Computed values

Formula & Symmetry & System & Theory & Computed band gap [eV] & experiment \\
\hline
ordered Cd₀.₂₅Zn₀.₇₅O & Amm2 & (001) biaxial strain, ε = +0.5% & vdW-DF2 & 0.38 & Cd0.25Zn0.75O (alloy, P63mc): band gap 2.46 eV (film, near-band-edge luminescence) \\
CoAg₃Cu₂Sn₆ & P3̄m1 & under uniaxial strain of +3% in the [112̄0] direction, other dimensions fixed & r²SCAN+rVV10 & 0.00 & - \\
RuIn3 & P42/mnm & - & DFT-PBEsol & 0.24 & - \\
Ruddlesden-Popper Sr₂TiO₄ & I4/mmm & (100) biaxial strain, ε = +1.5% & GW (G0W0 from PBEsol) & 3.93 & Sr2TiO4 (I4/mmm): optical gap 3.46 eV (from a Tauc plot for an indirect gap, at an unstated temperature, by diffuse reflectance, on a powder) \\
ScGaSe2Te & R3m & - & r²SCAN+rVV10 & 0.32 & - \\
ordered ZnS₀.₄Se₀.₆ & I4̄m2 & (100) biaxial strain, ε = +0.5% & DFT-r2SCAN & 1.89 & ZnS0.4Se0.6 (alloy, F-43m): band gap 2.83 eV (film, optical transmittance) \\
Bi₂Te₃ & R3̄m & (0001) biaxial strain, ε = -0.75% & DFT (LDA) & 0.21 & unstrained Bi2Te3 (rhombohedral tetradymite, R-3m): band gap 0.15 eV (spectroscopy) \\
ordered Sc₀.₅In₀.₅N & R3̄m & - & GW (G0W0 from PBE) & 2.66 & - \\
WMo₅N₆ & C2/m & - & DFT-r2SCAN & 0.00 & - \\
GaAlAsSb & Pmm2 & -2% biaxial strain in the (001) plane & HSE06@PBE & 0.63 & - \\
epsilon-GaTe & - & - & HSE06@PBE & 0.69 & GaTe (layered, C2/m): band gap 1.8 eV (0 K) \\
Ba2BiTaO6 & R-3 & +2% biaxial strain in the (0001) plane & HSE06@PBE & 3.60 & Ba2BiTaO6 (R-3): band gap 3.2 eV (film, 40 nm, optical absorption) \\
cubic ZrO₂ & Fm3̄m & 16 GPa & DFT-HSE06 & 5.27 & ZrO2 (cubic fluorite, Fm-3m) at ambient pressure: band gap 5.8 eV (indirect) \\
BN & - & sheet, in-plane ε_xx = ε_yy = +2% & HSE06@PBE & 5.69 & - \\
ScLuO₃ & P3m1 & - & DFT-PBE & 3.56 & - \\
SmSbTe & P4/nmm & - & DFT-PBE & 0.00 & - \\
YGe₂NbO₈ & I4̄ & under uniaxial strain of +2% in the [100] direction, other dimensions fixed & DFT-PBEsol & 2.75 & - \\
L10 MnPd & - & - & MS2 & 0.00 & - \\
tiemannite (HgSe) & - & - & MS2 & 0.00 & band gap 0.0 eV (zero-gap material) \\
Ti₄NbN₅ & C2/m & (010) biaxial strain, ε_∥ = +2%, ε_⊥ = 0 & DFT-r2SCAN & 0.00 & - \\
LiCaMg₂ & P4/mmm & (001) biaxial strain, ε = +2.4% & PBE+D3(BJ) & 0.00 & - \\
half-Heusler ScPdSb & F-43m & +0.75% biaxial strain in the (110) plane & DFT-PBEsol & 0.23 & unstrained ScPdSb (F-43m): band gap 0.23 eV \\
Re2Se3S & - & sheet, on the lattice of Ta2Se3S & revPBE & 0.00 & - \\
RuNiCuAl & P4mm & - & DFT-PBE & 0.00 & - \\